Calculated properties

PBEsol+U+V gives spinel cadmium chromite [Fd-3m, #227] (element: Cr) a mean Hubbard parameter U from linear-response calculations of 6.51 eV, a metal–ligand Hubbard ⟨V⟩ (LR) of 1.04 eV and a PBEsol+U+V d-orbital weight at the VBM of 19 %. r2SCAN gives Th2ReOs3 [R-3m, #166] an elastic shear modulus of 45 GPa and a modulus of elasticity in tension of 127 GPa. r2SCAN gives KFeF4 (potassium tetrafluoroferrate(III)) [Cmcm, #63] a volume of 15.2 Å^3/atom. Experiment gives KFeF4 (Pmn21) a volume of 15.11 Å³/atom (diffraction). r2SCAN+U+rVV10 gives HgFeF6 [P-1, #2] a calculated direct band gap of 1.00 eV. PBE predicts that fluorite-type scandium dihydride [Fm-3m, #225] has a calculated band gap of 0.00 eV. r2SCANh gives MgAlCrO4 [P-4m2] a calculated direct band gap of 4.85 eV and a calculated density of 4.04 g/cm³. r2SCANh predicts that NaBa3NbO6 [R-3c, #167] has a volume of 16.5 Å^3/atom. r2SCAN+D4 predicts that SeOBr2 (selenium oxybromide) [Pmn2_1, #31] has a calculated density of 3.85 g/cm³ and an energy above the convex hull of competing phases of 19 meV atom⁻¹. As measured, SeOBr2 (phase not stated) has a density of 3.38 g/cm³ (298 K). r2SCAN+rVV10 gives Mg2ZrBr6 [P2_1/m, #11] a calculated density of 4.35 g/cm³, an energy above the convex hull of competing phases of 23 meV atom⁻¹ and a crystal binding energy relative to isolated atoms of 3.68 eV atom⁻¹. HSE06 gives Pb2VO3F3 [Cm, #8] a calculated direct band gap of 4.16 eV. r2SCAN+rVV10 gives UAsS [I4/mmm] (remark: the magnetic order is undecided) a maximum local moment m_max of 2.35 μB, a Js of 0.47 T, a magnitude of the spin polarization at the Fermi level of 83 % and an energy gain of the FM state over the most stable alternative spin configuration of 1 meV per magnetic atom. Experiment gives UAsS (P4/nmm) a saturation moment per atom of 0.39 μB (4.2 K, spontaneous moment from easy-axis magnetisation). Experiment gives UAsS (ZrSiS type, P4/nmm) an ordered moment of 1.2 μB (for U). PBE predicts that CsRbAu2 [I4_1/amd, #141] has a calculated density of 5.26 g/cm³, an energy above the convex hull of competing phases of 33 meV atom⁻¹ and a crystal binding energy relative to isolated atoms of 2.18 eV atom⁻¹.